| formula | symmetry | system | functional | remark | result | measured |
|---|---|---|---|---|---|---|
| pyrochlore Sc2Si2O7 | - | - | r²SCAN | - | volume 9.1 Å³/atom | Sc2Si2O7 (C2/m): volume 11.47 Å³/atom (diffraction) |
| ordered BaGaSn0.5Ge0.5Sb3 | Pm | - | r²SCAN | - | density of states within about 0.4 eV of the Fermi level 0.182 states/eV per atom; energy of mixing from BaGaSnSb3 and BaGaGeSb3 in the P21/m structure 1.491 meV/atom | - |
| CdSiN2 | Pna21 | C_{N} center (site 2 of 2), 1 out of 16 | MACE-MPA-0 (machine-learned potential) | - | substitution energy 2.40 eV | - |
| Cr4AuGaC2 | P-6m2 | neutral Ga-on-Cr antisite (site 1 of 2), 32-atom cell, from the pure elements | SevenNet-l3i5 (machine-learned potential) | - | formation energy 1.58 eV | - |
| Ca5PdAu4 | - | (110) film, about 8 Å thick, with Li for the outermost Au | HSEsol | - | density of states within about 0.2 eV of the Fermi level 0.578 states/eV per atom | - |
| Zr2MoB6 (10-10) | P6/mmm | 18.6 Å thick film | SG4 | doubtful: it includes the strain energy of another functional's geometry | surface energy 3.08 J/m2 | - |
| CaAlGeO4F | C2/c | - | SevenNet-l3i5 (machine-learned potential) | - | bulk modulus 107 GPa | - |
| CoNi3Cu2 (100) | Pmn21 | 3.7 Å thick film | HSE03 | - | work function 4.32 eV | - |
| ordered GaAs0.6Sb0.4 | Cm | Te_{Sb} center, 1 out of 6 | PBEsol | doubtful | substitution energy 0.26 eV | - |
| V2AuS4 (100) | Imm2 | 4.7 Å thick film | r²SCAN | - | density of states within about 0.2 eV of the Fermi level 0.607 states/eV per atom | - |
| NiBi2F8 | - | V_{Bi}^{0} center in a sheet, supercell size: 33 atoms | BEEF-vdW | doubtful | ionization energy 8.15 eV | - |
| Sc4ZrRu5 | P4/mmm | - | PBEsol | - | bulk modulus 164 GPa | - |
| LaNi4In6 | I-42m | - | PBEsol | - | calculated band gap 0.00 eV | - |
| TiTa4Mo5 (110) | P4/mmm | 6.8 Å thick film | HSE06 | doubtful | density of states within about 0.2 eV of the Fermi level 0.678 states/eV per atom | - |
| Y2Pd4Sn (10-11) | R-3m | 11.6 Å thick film | TM | doubtful: it includes the strain energy of another functional's geometry | surface energy 1.54 J/m2 | - |
| CaRh3Ga2 | P6/mmm | - | HSE06 | - | density of states within about 0.4 eV of the Fermi level 0.392 states/eV per atom | - |
| HfSnS2 | R-3m | - | TM | - | density of states within about 0.2 eV of the Fermi level 0.466 states/eV per atom; mean Fermi velocity 6.616 10⁵ m/s | - |
| Ag2Cu3F8 | C2/m | (110) surface, 15.3 Å film | PBEsol | doubtful: the cells may differ in a second way, such as a distortion that only some of them made, so their differences needn't come from the stated change | calculated band gap 0.00 eV | - |
| La6ZnBi2 | P-62m | Al_{Zn} center, doped with 16.7% aluminum | HSE06 | doubtful: the cells may differ in a second way, such as a distortion that only some of them made, so their differences needn't come from the stated change | density of states within about 0.4 eV of the Fermi level 0.931 states/eV per atom | - |
| ordered Al1.5Ga0.5Se2Te0.5S0.5 | Pm | - | M06-2X | - | calculated band gap 5.13 eV | - |
| Y5AuTe4 | I4/m | (001) surface, 12.1 Å film | PBEsol | doubtful | density of states within about 0.2 eV of the Fermi level 0.611 states/eV per atom | - |
| Ba2SnBi2 (100) | Cmc21 | 7.0 Å thick film | PBEsol | doubtful | electron affinity 2.93 eV | - |
| AgSb3 | R-3m | N_{i}^{0} center, supercell size: 52 atoms | r²SCAN+SOC | - | density of states within about 0.4 eV of the Fermi level 0.449 states/eV per atom | - |
| Ba2IrPdIn4 (110) | Amm2 | 9.8 Å thick film | r²SCAN | - | mean distance to the nearest neighbour 2.808 Å; distance between the film's outermost nuclei 8.873 Å; shortest distance between two atoms 2.587 Å | - |